GGA-PBE gives orthorhombic InCu4Co (Cmc21) an a-axis length of 4.871 Å, a b-axis lattice constant of 8.501 Å and a c of 7.857 Å. GGA-PBEsol gives trigonal Al2GaB3N6 (P3m1) ([11-20], [1-100] shear strain component = +4.5%) a static dielectric constant of 11. r²SCAN gives L12 Ni3Fe (Pm-3m) (remark: doubtful: it includes the strain energy of another functional's geometry) a heat of formation of -0.1 eV atom⁻¹. Experimentally, Si0.5Ge0.5 (diamond-type random alloy, Fd-3m) has a highest zone-centre phonon of 490 cm⁻¹ (film, 300 K, Raman scattering). GGA-PBEsol gives zinc-blende SiGe (F-43m) (+1.5% biaxial strain in the (001) plane) (remark: without LO-TO splitting) a highest-frequency Γ mode without LO–TO splitting of 400 1/cm. GGA-PBE predicts that monoclinic ordered PbS0.5Se0.5 (P21/m) (uniaxial strain ∥ [001]: -1.2%) has a strain energy E_s of 0.648 meV atom⁻¹ and an applied uniaxial stress (σ > 0 for tension) of -0.582 GPa. HSE predicts that TiWO5 (I4mm) has a computed electronic band gap of 2.0 eV. GGA-PBEsol predicts that tetragonal Ni3CoFe2Mn2 (P4mm) (remark: doubtful) has a near-Fermi-level density of states (DOS, window half-width ≈ 0.2 eV) of 1.201 states/eV per atom and a spin polarization near the Fermi level of 23.93 %. PBE0@PBE predicts that trigonal SnSSe (P3m1) ((0001) plane strained biaxially by +1.2%) has a computed direct band gap of 2.115 eV. DFT-LDA predicts that cubic Cd2Sc (Fd-3m) has a mean atomic volume of 21 A^3/atom. mBJ predicts that B2S2Te (I41md) has an electron effective mass of 1.11 mₑ. GGA-PBE gives Li2CrO3 (Cc) a magnetic moment of 0.3 Bohr magnetons per atom. MACE-MPA-0 (machine-learned potential) predicts that trigonal ordered Mg0.2Zn0.8O (P3m1) (20% unlike-species pairs, P3m1 ordering) has a mean atomic volume of 12 A^3/atom. Experiment gives LiNbS2 (P63/mmc) a volume of 15.49 Å³/atom (diffraction). SevenNet-0 (machine-learned potential) predicts that LiNbS2 (P-3m1) has a mean atomic volume of 16 A^3/atom. r²SCAN gives orthorhombic ordered Ga0.5Al0.5Sb (Pmc21) a computed electronic band gap of 0.8 eV. DFT-LDA gives a sheet of Sb2Se3 an EA of 4.9 eV. GGA-PBE predicts that monoclinic BiAu2SbS4 (Cc) (uniaxial strain ∥ [001]: +1%) has a harmonic average of the effective mass of holes over crystal directions of 0.671 mₑ, a strain energy E_s of 0.024 meV atom⁻¹ and an applied uniaxial stress (σ > 0 for tension) of 0.027 GPa.